crystal  symmetry  functional  remark  magnetic moment per atom [Bohr magnetons per atom]  experiment
Fe4IrP  P-3m1  DFT-r2SCAN  -  1.8  -
Na2SrC  Fm-3m  r2SCAN+rVV10  -  0.0  -
RbFe2S3  Cmcm  r2SCAN+rVV10  -  0.0  -
Mg3ZrTaN5  Cm  DFT-r2SCAN  -  0.0  -
MgCrN2  R-3m, No. 166  DFT-r2SCAN  -  0.5  -
KBaYWO6  F-43m, No. 216  DFT-r2SCAN  -  0.0  -
LiRhGe  P4/nmm, No. 129  DFT-r2SCAN  -  0.0  -
NiMnO3  R3c, No. 161  r2SCAN+rVV10  -  0.2  NiMnO3 (R-3): saturation moment per atom = 0.152 μB (0 K)
Ta5W3PdSe  P4/nmm  DFT-PBE  -  0.0  -
Ag2VF8  P-1, No. 2  r2SCAN+U  the magnetic order is undecided  0.1  -
BaAgP  P-6m2, No. 187  DFT-r2SCAN  -  0.0  -
LiGaSn  P63mc, No. 186  DFT-PBE  -  0.0  -
Th4Pd5Bi  Immm, No. 71  DFT-PBE  -  0.0  -
PbGeBr6  R-3, No. 148  rev-vdW-DF2  -  0.0  -
LiAlS2  Pna21  DFT-HSE06  -  0.0  -
Sr2VO3Cl  P4/nmm  DFT-r2SCAN  the magnetic order is undecided  0.0  -
LaScSi  I4/mmm, No. 139  DFT-PBE  -  0.0  -
Ba2La2Rh7  P-3m1, No. 164  DFT-r2SCAN  -  0.0  -
Ba8PbGe3  Pm  r2SCAN+rVV10  -  0.0  -
CaBeVN3  P21, No. 4  DFT-r2SCAN  -  0.0  -
Rb3Gd2O5  Pm  DFT-r2SCAN  -  0.0  -
Cs2NaLaBr6 (cesium sodium lanthanum bromide)  I4/m, No. 87  HSEsol  -  0.0  -
spinel zinc thiochromite  -  DFT-PBE  -  0.0  saturation moment per atom = 0.8571 μB (single crystal, in a saturating field, 1.5 K, pulsed-field magnetisation)
MnFeCoAs  I41/amd  DFT-r2SCAN  -  0.0  -
NaCu4As2  P-3m1, No. 164  DFT-r2SCAN  -  0.0  -
CsCl·2H2O  P4mm, No. 99  r2SCAN+rVV10  -  0.0  -
K2CrCl6  I4/mmm, No. 139  r2SCAN+U  the magnetic order is undecided  0.0  -
Mn3SnC  R-3m, No. 166  DFT-PBE  -  0.0  Mn3SnC (perovskite, Pm-3m): saturation moment per atom = 0.42 μB (ferromagnetic, per Mn atom)
LiLaS2  Pmmn, No. 59  DFT-HSE06  -  0.0  -
Te2S  C2, No. 5  r2SCAN+rVV10  -  0.0  -
YCoAl  Cmcm, No. 63  DFT-r2SCAN  -  0.0  -
Cs2TlBr3  C2/m  DFT-PBE  -  0.0  -